{"formula": "Al4PAs3", "sg": "P-43m, no. 215", "case": "uniaxial [001] strain of -2%", "xc": "GGA-PBEsol", "remark": "doubtful", "average electronic part of the relative permittivity": 9.216, "zero-frequency electronic refractive index (directional average)": 3.036}
{"formula": "wurtzite AlN", "case": "+1% equibiaxial strain in (0001)", "xc": "GGA-PBEsol", "average electronic part of the relative permittivity": 4.593, "measured": "unstrained AlN (P63mc): electronic permittivity 4.6"}
{"formula": "Mg3HgO4", "sg": "Cmmm", "case": "-1.5% biaxial strain in the (100) plane", "xc": "GGA-PBE", "remark": "doubtful", "average electronic part of the relative permittivity": 4.687}
{"formula": "CdMgSTe", "sg": "R3m, no. 160", "case": "(10-10) in-plane biaxial strain of +3%, no out-of-plane cell relaxation", "xc": "GGA-PBE", "remark": "doubtful", "average electronic part of the relative permittivity": 6.489, "zero-frequency electronic refractive index (directional average)": 2.547}
{"formula": "CdZnSeS", "sg": "Pmm2, no. 25", "case": "-2% equibiaxial strain in (001)", "xc": "GGA-PBE", "remark": "doubtful", "average electronic part of the relative permittivity": 6.979}
{"formula": "cubic GaP", "xc": "r2SCAN+D3(BJ)-ATM", "average electronic part of the relative permittivity": 9.309, "zero-frequency electronic refractive index (directional average)": 3.051, "double refraction (ne − no)": 0.000, "measured": "electronic permittivity 9.11, refractive index 3.37 (sphalerite)"}
{"formula": "Ba2HfO4", "sg": "I4/mmm, no. 139", "case": "at 4 GPa", "xc": "GGA-PBE", "average electronic part of the relative permittivity": 4.390}
{"formula": "tetragonal BaTiO3", "sg": "P4mm", "case": "+1.6% uniaxial strain along [001]", "xc": "GGA-PBEsol", "average electronic part of the relative permittivity": 5.769, "zero-frequency electronic refractive index (directional average)": 2.402, "double refraction (ne − no)": -0.229, "measured": "unstrained BaTiO3 (P4mm): electronic permittivity 5.76 (square of refractive index); unstrained BaTiO3 (perovskite, P4mm): refractive index 2.4; unstrained BaTiO3 (tetragonal, P4mm): size of the birefringence 0.073 (single crystal, 293 K, average of four crystals, optically negative)"}
{"formula": "In3AlGa2P6", "sg": "P31m, no. 157", "case": "+2% equibiaxial strain in (0001)", "xc": "r2SCAN+D3(BJ)", "remark": "doubtful", "average electronic part of the relative permittivity": 9.042, "zero-frequency electronic refractive index (directional average)": 3.007}
{"formula": "CdSnS2", "sg": "R3m", "case": "+1.5% uniaxial strain along [1-100], other dimensions held", "xc": "PBE+D3(BJ)", "remark": "doubtful", "average electronic part of the relative permittivity": 8.974, "zero-frequency electronic refractive index (directional average)": 2.996}
{"formula": "α-HgI2", "case": "+2.4% equibiaxial strain in (001)", "xc": "DFT-LDA", "remark": "doubtful", "average electronic part of the relative permittivity": 6.873, "zero-frequency electronic refractive index (directional average)": 2.622, "measured": "unstrained HgI2 (P42/nmc): refractive index 2.45 (at 589 nm, lower of two listed values)"}
{"formula": "Li2SnN2", "sg": "P-3m1, no. 164", "xc": "GGA-PBE", "average electronic part of the relative permittivity": 6.188, "zero-frequency electronic refractive index (directional average)": 2.487, "double refraction (ne − no)": -0.300}
{"formula": "Pb2AlTaO6", "sg": "P4/mmm, no. 123", "xc": "DFT-LDA", "remark": "doubtful", "average electronic part of the relative permittivity": 6.747, "zero-frequency electronic refractive index (directional average)": 2.598}
{"formula": "zinc-blende BAs", "xc": "GGA-PBEsol", "average electronic part of the relative permittivity": 9.869, "zero-frequency electronic refractive index (directional average)": 3.142, "double refraction (ne − no)": 0.000, "measured": "refractive index 3.04 (zincblende, at 908 nm)"}
{"formula": "Li2TaNbS6", "sg": "R3, no. 146", "case": "-2% equibiaxial strain in (0001)", "xc": "GGA-PBE", "remark": "doubtful", "average electronic part of the relative permittivity": 14.71, "zero-frequency electronic refractive index (directional average)": 3.835}
{"formula": "zinc-blende AlP", "sg": "F-43m, no. 216", "xc": "GGA-PBE", "average electronic part of the relative permittivity": 8.141, "zero-frequency electronic refractive index (directional average)": 2.853, "double refraction (ne − no)": 0.000, "measured": "electronic permittivity 7.6 (cubic), refractive index 2.97 (at the band-gap photon energy)"}
{"formula": "zinc-blende AlAs", "sg": "F-43m, no. 216", "case": "at 6 GPa", "xc": "GGA-PBE", "average electronic part of the relative permittivity": 9.120, "measured": "AlAs (F-43m) at ambient pressure: electronic permittivity 8.5"}
{"formula": "rock-salt MgSe", "sg": "Fm-3m", "xc": "r2SCAN+D3(BJ)-ATM", "average electronic part of the relative permittivity": 5.756, "measured": "electronic permittivity 5.95 (rock-salt)"}
{"formula": "HfZrO4", "sg": "Pc", "xc": "r2SCAN+D3(BJ)", "average electronic part of the relative permittivity": 4.699, "zero-frequency electronic refractive index (directional average)": 2.168}
{"formula": "Ga3P2As", "sg": "P3m1", "xc": "PBE+D3(BJ)", "remark": "doubtful", "average electronic part of the relative permittivity": 11.39}
{"formula": "beta-Si3N4", "case": "P63/m starting geometry", "xc": "GGA-PBE", "average electronic part of the relative permittivity": 4.247, "measured": "electronic permittivity 4"}
{"formula": "InAlN2", "sg": "P3m1", "case": "+1.5% biaxial strain in the (0001) plane", "xc": "AM05", "remark": "doubtful", "average electronic part of the relative permittivity": 6.532, "zero-frequency electronic refractive index (directional average)": 2.556}
{"formula": "HCdOF", "sg": "P63mc", "xc": "GGA-PBE", "average electronic part of the relative permittivity": 2.862, "zero-frequency electronic refractive index (directional average)": 1.692, "double refraction (ne − no)": -0.181}
{"formula": "Sr2PbTiO6", "sg": "P4/mmm, no. 123", "xc": "GGA-PBEsol", "remark": "doubtful", "average electronic part of the relative permittivity": 5.823}
{"formula": "2H-SiC", "sg": "P6_3mc, no. 186", "case": "starting from the wurtzite structure", "xc": "r²SCAN", "average electronic part of the relative permittivity": 6.582, "zero-frequency electronic refractive index (directional average)": 2.566, "double refraction (ne − no)": 0.066, "measured": "electronic permittivity 6.51 (in the basal plane, long-wavelength limit of Cauchy fit to measured indices), refractive index 2.6686 (2H, at 500 nm); SiC (6-layer polytype, P63mc): size of the birefringence 0.043 (at 589 nm, Thibault's sodium-light value)"}
{"formula": "HfSiC2", "sg": "P63mc", "case": "+1.5% biaxial strain in the (10-10) plane, other dimensions held", "xc": "GGA-PBEsol", "remark": "doubtful", "average electronic part of the relative permittivity": 12.79, "zero-frequency electronic refractive index (directional average)": 3.576}
{"formula": "Zn3SeTe2", "sg": "I-4m2, no. 119", "case": "uniaxial [001] strain of +1.2%", "xc": "GGA-PBEsol", "remark": "doubtful", "average electronic part of the relative permittivity": 8.691}
{"formula": "LaYO3", "sg": "P3m1, no. 156", "xc": "GGA-PBEsol", "average electronic part of the relative permittivity": 4.663, "zero-frequency electronic refractive index (directional average)": 2.159, "double refraction (ne − no)": -0.046}
{"formula": "In2AlP3", "sg": "P3m1, no. 156", "case": "-1% equibiaxial strain in (11-20)", "xc": "GGA-PBE", "remark": "doubtful", "average electronic part of the relative permittivity": 9.927, "zero-frequency electronic refractive index (directional average)": 3.151}
{"formula": "trigonal Se", "sg": "P3221", "case": "+1% biaxial strain in the (0001) plane, other dimensions held", "xc": "PBE+D3(BJ)", "remark": "doubtful", "average electronic part of the relative permittivity": 20.37, "zero-frequency electronic refractive index (directional average)": 4.513, "measured": "unstrained Se (gray (trigonal), P3121): electronic permittivity 11.6 (along c, high frequency); unstrained Se (trigonal, class 32, P3121): refractive index 2.737 (single crystal, at 1150 nm, in the basal plane)"}
{"formula": "K2Sb2Al2O7", "sg": "P-3m1, no. 164", "case": "[1-100], [0001] shear strain component = +3.6%", "xc": "GGA-PBEsol", "average electronic part of the relative permittivity": 3.209, "zero-frequency electronic refractive index (directional average)": 1.791}
{"formula": "BaH2", "sg": "P63/mmc", "xc": "DFT-LDA", "average electronic part of the relative permittivity": 5.509}